Simulation summary

PET-OMat-S (machine-learned potential) predicts that Zr$_{3}$Ru$_{6}$SnGe$_{2}$ (Immm) has a G$_{VRH}$ of 97.92 GPa, a modulus of elasticity (Hill average) of 252.2 GPa, a highest Γ-point phonon frequency of the simulation cell of 245.5 cm^-1, an excess enthalpy over a mechanical mixture of Fm-3m ZrRu$_{2}$Sn and Fm-3m ZrRu$_{2}$Ge of 8.766 meV/atom, a ν$_{H}$ of 0.288 and an aggregate compressional wave velocity V$_{P}$ of 5.757 km/s.
r²SCAN+D3(BJ) gives TiPt$_{2}$S$_{3}$Se$_{3}$ (Cm) (biaxially strained by -0.75% in the (001) plane) a length of lattice vector a of 17.88 Å, a cell length b of 3.547 Å, a unit-cell parameter c of 5.783 Å, a ρ of 6.985 g/cm³, an average nearest-neighbor distance ⟨d$_{NN}$⟩ of 2.408 Å and a minimum first-shell distance around S of 2.324 Å.
HSE06 gives PdNiSb (F-43m) (remark: without LO-TO splitting) a highest phonon wavenumber at q = 0 (without LO–TO splitting) of 248 cm^-1.
r²SCAN gives CaAuSi2 (P63/mmc) a ρ of 5.979 g/cm³, an average nearest-neighbor distance ⟨d$_{NN}$⟩ of 2.659 Å, a length of lattice vector a of 4.112 Å, a unit-cell parameter c of 11.12 Å and an average Au-site bond length (6 nearest neighbors) of 2.531 Å.
r²SCAN predicts that CsLuO$_{2}$ (R-3m) has an effective mass of electrons of 0.45 m₀.
r²SCAN+SOC predicts that Cu2HgTiSSe3 (Cm) (+3% shear strain between [001] and [010]) has a calculated band gap E$_{g}$ of 0.32 eV.
WC predicts that Ba$_{2}$ScAgO$_{4}$ (P4/mmm) has a calculated E$_{g}$^dir of 2.124 eV.
r²SCAN gives NbTa (Cmmm) (on the lattice of NbMo) an electron-phonon mass enhancement parameter λ of 1.112 and an electronic mean free path at T = 300 K of 3.365 nm. Experiment gives unstrained NbTa (alloy, Im-3m) an electron–phonon coupling constant of 0.78 (by McMillan's formula, from measured Tc and Debye temperature).
HSE06 gives Al$_{3}$PAsSb (Cm) (remark: doubtful) a harmonic mean of the directional hole effective masses of 0.403 m₀.
HSE06+D3(BJ) gives C$_{2}$Br$_{4}$S$_{2}$ (P2$_{1}$/c) a calculated E$_{g}$^dir of 3.705 eV.
r²SCAN+rVV10 gives ZrMoSe$_{2}$Te$_{2}$ (P3m1) a formation energy from the elements of -0.74 eV atom⁻¹.
SG4 gives AgAl$_{7}$ (Cmmm) a density of states N(E) averaged over approximately E$_{F}$ ± 0.2 eV of 0.329 states/eV per atom.